Within PBEsol, LiBi2NbO6 [Pm] (+3% biaxial strain in the (010) plane) is found to have a computed band gap of 2.45 eV.
TaWMoP3 [Amm2] was studied in LDA, where its computed band gap equals 0.00 eV.
cattierite (CoS2) was studied in LDA, where its computed band gap equals 0.00 eV. Experiment gives it a band gap of 0 eV (a metal, no gap).
Within revPBE, CrTiCN [Cm] (+2.4% uniaxial strain along [010]) is found to have a computed band gap of 0.00 eV.
rock-salt RbBr [Fm-3m] (-2% uniaxial strain along [001]) was studied in HSE06@PBE, where its computed band gap equals 5.47 eV. In experiments on unstrained RbBr (rocksalt, Fm-3m), the band gap is 7.4 eV.
rock-salt LiBr [Fm-3m] was studied in PBEsol, where its computed band gap equals 4.98 eV. In experiments on it, the band gap is 7.6 eV (rock salt, mostly low-temperature values).
Mn5Zr5Si6 [No. 157] was studied in PBEsol, where its computed band gap equals 0.00 eV.
Al2Ga3InAs6 [No. 156] was studied in HSEsol, where its computed band gap equals 1.07 eV.
Within HSE06, a nanosheet of ordered PtS0.5Se1.5 is found to have a computed band gap of 2.10 eV.
Within PBE0@PBE, Sn3S5Se [P3m1] (+2% uniaxial strain along [11-20]) is found to have a computed band gap of 2.04 eV.
Within PBEsol, Al2CuAg2 [No. 160] is found to have a computed band gap of 0.00 eV.
AlGaSc2S6 [No. 146] (+2% uniaxial strain parallel to [0001]) was studied in PBEsol, where its computed band gap equals 1.51 eV.
CaF2 [No. 225] was studied in GW (G0W0 from PBE), where its computed band gap equals 10.62 eV. In experiments on it, the band gap is 12.0 eV (298 K).
HfZr2TiO8 [I-42m] (-3% biaxial strain in the (110) plane) was studied in HSE06, where its computed band gap equals 5.10 eV.
Within GFN1-xTB (tight binding), SnGeSi12 [No. 160] (-1.5% equibiaxial strain in (0001)) is found to have a computed band gap of 0.00 eV.
ordered Si1.5Ge0.5C [No. 156] (external pressure of 3 GPa) was studied in GFN1-xTB (tight binding), where its computed band gap equals 0.00 eV.
Ga3ScO6 [No. 8] (+1% equibiaxial strain in (001)) was studied in mBJ, where its computed band gap equals 4.80 eV.
anti-CdCl2-type Cs2O (external pressure of 6 GPa) was studied in HSE06@PBE, where its computed band gap equals 3.44 eV. Experimentally, Cs2O (R-3m) has a band gap of 2.0 eV (n-type).
anatase-type ZrO2 [No. 141] (-1.5% uniaxial strain parallel to [001]) was studied in HSE06@PBE, where its computed band gap equals 5.81 eV. In experiments on unstrained ZrO2 (phase not stated), the band gap is 5.8 eV.
rock-salt GaN [Fm-3m] was studied in r2SCAN, where its computed band gap equals 1.10 eV. In experiments on GaN (wurtzite, P63mc), the band gap is 3.4 eV (at Γ).
Cu5AuI6 [No. 156] (+2% equibiaxial strain in (11-20)) was studied in PBE, where its computed band gap equals 1.14 eV.
MoWS2Se2 [No. 187] (-1% equibiaxial strain in (0001)) was studied in HSE06@PBE, where its computed band gap equals 1.27 eV. In experiments on MoWS2Se2 (alloy, P63/mmc), the optical gap is 1.74 eV (nanostructure, UV-Vis absorbance).
A sheet of GeTe was studied in PBEsol, where its computed band gap equals 0.59 eV.
Within PW91, Zn2Ta [No. 65] (+1.6% uniaxial strain parallel to [001]) is found to have a computed band gap of 0.00 eV.